AgMgSr, film with its surfaces parallel to the (100) planes, thickness ≈ 9 Å, indices referred to the ordered cell
functional: HSE
work function Φ: 2.98 eV

ordered Al1.25Ga0.75GeO5 (P1)
functional: r²SCAN
reflectance at 589 nm: 7.340 %
refractive index at 589 nm: 1.743
589 nm extinction coefficient: 0.000
refractive index at 193 nm: 2.005
193 nm extinction coefficient: 0.274

AgPdRb2F6 (I4/mmm), neutral v_F (site 2 of 2), 30-atom cell, chemical potentials of the pure elements
functional: WC
remark: doubtful: it includes the strain energy of another functional's geometry
defect formation enthalpy ΔH_f: 2.87 eV

CuLaSrSe3 (P21/m), (010)-oriented surface, film 10.3 angstroms in thickness
functional: HSE
specific surface energy: 0.68 J m-2

iron monosilicide (FeSi), film with its surfaces parallel to the (110) planes, thickness ~14 Å, Mn replacing the outermost Fe atoms
functional: rev-vdW-DF2
work function Φ: 5.01 eV

Rb2ThPbS4 (P2/m)
functional: HSE
calculated largest gap near E_F: 2.618 eV
calculated E_LUMO − E_HOMO: 2.618 eV

Hf5C4N (C2/m), neutral N-on-C antisite (site 2 of 2), 30-atom cell
functional: GGA-PBEsol
electronic density of states near the Fermi level (within about 0.4 eV): 0.181 states/eV per atom

BaNa4As2 (R-3m), (11-20)-oriented surface, film 12.5 angstroms in thickness
functional: HSEsol
ionization energy: 3.58 eV

Ga4NP3 (R3m), Si_P (site 2 of 3), 1 in every 12 substituted
functional: rMS-RPBEl
remark: doubtful: it includes the strain energy of another functional's geometry
ΔE_sub: 1.82 eV

ordered Ga0.75Al0.25N (I-42m), neutral Ga_Al, simulation box of 32 atoms
functional: GGA-PBEsol
average outward movement of the atoms coordinating the defect site: 0.046 angstrom
maximum host-atom displacement: 0.046 angstrom

InTi6Sb2 (P-62m), Bi_Sb, doped with 25% bismuth
functional: r²SCAN
a-axis length: 7.288 angstrom
lattice parameter c: 3.759 angstrom
average bond length at the dopant site (9 nearest neighbors): 2.889 angstrom
volumetric strain based on volume per atom: 1.077 %

Fe2CoGe (F-43m), (110) surface, 6.0 Å film
functional: r²SCAN
mean nearest-neighbour (NN) spacing: 2.429 angstrom
film thickness (nucleus to nucleus): 4.319 angstrom
minimum nearest-neighbour distance: 2.417 angstrom

CuY2Mg2 (Ibam)
functional: GGA-PBEsol
remark: without LO-TO splitting
maximum zone-center phonon frequency (no LO-TO splitting): 262 cm⁻¹

ordered GaSe0.75S0.25 (Pmc21), two-dimensional (2D) nanosheet, 1-layer-thick film
functional: rVV10
cleaving energy: 0.31 J m-2

Pt2La3Si4 (C2/m)
functional: r²SCAN
a-axis length: 11.47 angstrom
b-axis length: 4.177 angstrom
lattice parameter c: 8.463 angstrom
crystallographic density D_x: 7.609 g/cm³
mean nearest-neighbour (NN) spacing: 2.673 angstrom
lattice angle β of the conventional cell: 98.48 degrees

ordered In0.125Ga0.625Al0.25N (P-4m2), P_N (next to 1 Al and 3 Ga), 1 in every 16 substituted
functional: PET-OMat-S (machine-learned potential)
ΔE_sub: 1.93 eV

ordered Mg0.25Cd0.25Zn0.5Se (Cm), (010)-oriented surface, film 10.3 angstroms in thickness
functional: DFT-LDA
electron affinity (EA): 4.21 eV

Ca2Ag3In2 (C2/m), (100) surface, 15.3 Å film
functional: rMS-RPBEl
calculated electronic band gap: 0.00 eV

MgHfNiCu (F-43m), Co substituting for Cu, 1 in 8
functional: r²SCAN
ΔE_sub: -0.11 eV

PtHf2S4Se2 (P3m1), neutral Pt_Hf (next to 6 S), simulation box of 36 atoms
functional: TASK
calculated largest gap near E_F: 0.499 eV
calculated E_LUMO − E_HOMO: 0.499 eV

molybdenum pentafluoride (MoF5) (C2/c), neutral Ar_i, simulation box of 36 atoms
functional: r²SCAN+rVV10
remark: doubtful
largest atomic spin magnetic moment: 1.070 μB

In2AsSb (Pmc21), (110) surface, 15.4 Å film
functional: HSE
calculated lowest direct bandgap: 0.918 eV
experimental value: InAs0.50Sb0.50 (alloy, zinc blende, F-43m): band gap = 0.11 eV (film, 5 K, magneto-infrared transmission)

Hg2ZnSTe2 (I-4m2), Sb substituting for S, 1 in 5
functional: r²SCAN+D4
calculated E_LUMO − E_HOMO: 0.000 eV

rubidium ozonide (RbO3) (P21/c)
functional: GGA-PBEsol
mean atomic volume: 17.3 Å³/atom

ilmenite-type zinc metastannate (R-3), (10-11)-oriented surface, film 17.5 angstroms in thickness
functional: r²SCAN+D3(BJ)-ATM
calculated lowest direct bandgap: 1.868 eV
experimental value: bulk ZnSnO3 (R-3): optical gap = 3.7 eV (at an unstated temperature, by optical absorption)

Rh3Pu (Pm-3m), neutral v_Pu, 32-atom supercell, Pu-rich conditions
functional: r²SCAN
remark: doubtful: it includes the strain energy of another functional's geometry
defect formation enthalpy ΔH_f: -13.82 eV

Co4RuNb (F-43m), Ta_Nb, 1 in every 4 substituted
functional: rVV10
electronic density of states near the Fermi level (within about 0.4 eV): 1.379 states/eV per atom
spin polarization around the Fermi energy: -36.68 %
net μ_spin per cell: 22.38 μB
largest atomic spin magnetic moment: 1.301 μB

Al6Cu2Ir5Co (Pm)
functional: r²SCAN
remark: doubtful
mean atomic volume: 13.8 Å³/atom

Mn3Si (R-3m)
functional: r²SCAN+rVV10
magnetization M: 1.81 μB/atom

AgAuS2 (C2/m), (010) surface, 3.6 Å film
functional: r²SCAN
electronic density of states near the Fermi level (within about 0.2 eV): 0.672 states/eV per atom

Ca2PtNiN (P4/mmm), neutral Ca vacancy, 30-atom cell
functional: r²SCAN+rVV10
electronic density of states near the Fermi level (within about 0.4 eV): 0.377 states/eV per atom

PtAu5Zn2 (R3m), middle pair
functional: r²SCAN+SOC
remark: doubtful: it includes the strain energy of another functional's geometry
pair binding energy (negative = bound): 0.204 eV